## Al2 Co1 Ni1 [Cmmm, #65]
DFT-PBEsol results
calculated E_g: 0.0 eV

## C2 Ge3 Pb1 Si4 [R3m, #160], (0001) in-plane biaxial strain of +2.4%, no out-of-plane cell relaxation
DFT (LDA) results
calculated E_g: 0.0 eV

## Ag2 Cl6 Li1 Sc1 [Fm-3m, #225], at p = 3 GPa
DFT-PBE results
calculated E_g: 1.6 eV

## TaWMoAs3 [P-6m2]
DFT-PBEsol results
calculated E_g: 0.0 eV

## Ga5 Mg1 P4 [R3m, #160]
r2SCAN+rVV10 results
calculated E_g: 0.0 eV

## ordered Hf₀.₇₅Zr₀.₂₅O₂ [P-42m, #111]
PBE0 results
calculated E_g: 6.9 eV

## AgInW2O8 [P2/c], -2.4% biaxial strain in the (001) plane
DFT (LDA) results
calculated E_g: 1.8 eV
expt.: AgInW2O8 (P2/c): band gap 3.12 eV (nanostructure, UV-vis diffuse reflectance)

## Ba2 O6 Sn1 Ti1 [Fm-3m, #225]
rSCAN results
calculated E_g: 3.1 eV

## Fe1 Mn1 Pd1 [Fmm2, #42]
DFT-PBE results
calculated E_g: 0.0 eV

## W3MoSe8 [Pmm2], at 3 GPa
DFT-PBEsol results
calculated E_g: 0.6 eV

## CdHgTe2 [P3m1], +2.4% uniaxial strain along [1-100], other dimensions held
PBE+D3 results
calculated E_g: 0.0 eV

## monoclinic HfO₂
DFT-r2SCAN results
calculated E_g: 4.6 eV
expt.: band gap 5.7 eV (monoclinic)